Simulation summary

Hf3Si2 in P4/mbm, -3% biaxial strain in the (110) plane, other dimensions held by HSE03 → DOS within ~0.2 eV of EF 0.567 states/eV per atom, strain energy per atom 37.78 meV atom⁻¹, average in-plane normal stress (+ tensile, − compressive) -11.86 GPa
Pt10SnGe in P-1, no. 2 by optB88-vdW → volume per atom 16.3 Å³ per atom
PtNiGe in P4/nmm, no. 129 by AM05 → formation energy -0.43 eV per atom
Sc2TiInO in P4/mmm, on the lattice of Sc2TiAlO by TM → DOS within ~0.2 eV of EF 0.678 states/eV per atom, DOS spin polarization near EF -8.52 %, maximum local spin moment 0.316 μ_B
NiAgCu3 in Imm2, no. 44, biaxial ε∥ = -1.5%, (001) plane by r²SCAN → DOS within ~0.2 eV of EF 0.429 states/eV per atom
ε-Au3In, -3% axial strain in the [001] direction by optB88-vdW → volume per atom 19.0 Å³ per atom [experiment: unstrained Au3In (Pmmn): volume 17.98 Å³/atom (diffraction)]
CaO3 in Aea2, no. 41, biaxial ε∥ = +1%, (001) plane by GGA-PBEsol → strain energy per atom 0.903 meV atom⁻¹, average in-plane normal stress (+ tensile, − compressive) 1.228 GPa
Cd6HfO8 in Fm-3m, on the lattice of Ca6HfO8 by GGA-PBEsol (remark: without LO-TO splitting) → highest phonon wavenumber at q = 0 (without LO–TO splitting) 574 1/cm
InGaSc4N6 in Cm, no. 8 by GGA-PBEsol → volume per atom 13.0 Å³ per atom
Sn2GeSi in P-6m2, no. 187 by TM (remark: doubtful: the gap is so narrow that the bands may be crossed or inverted) → calculated band gap Eg 0.09 eV
Eu2FeH6 in Fm-3m, no. 225 by PBEsol+SOC → maximum local spin moment 6.508 μ_B, magnitude of the largest atomic orbital magnetic moment 0.391 μ_B
AgCuCdGeSe4 in I-4, no. 82 by r²SCAN → frequency of the lowest Γ-point optical mode (negative values denote imaginary frequencies) 34.12 1/cm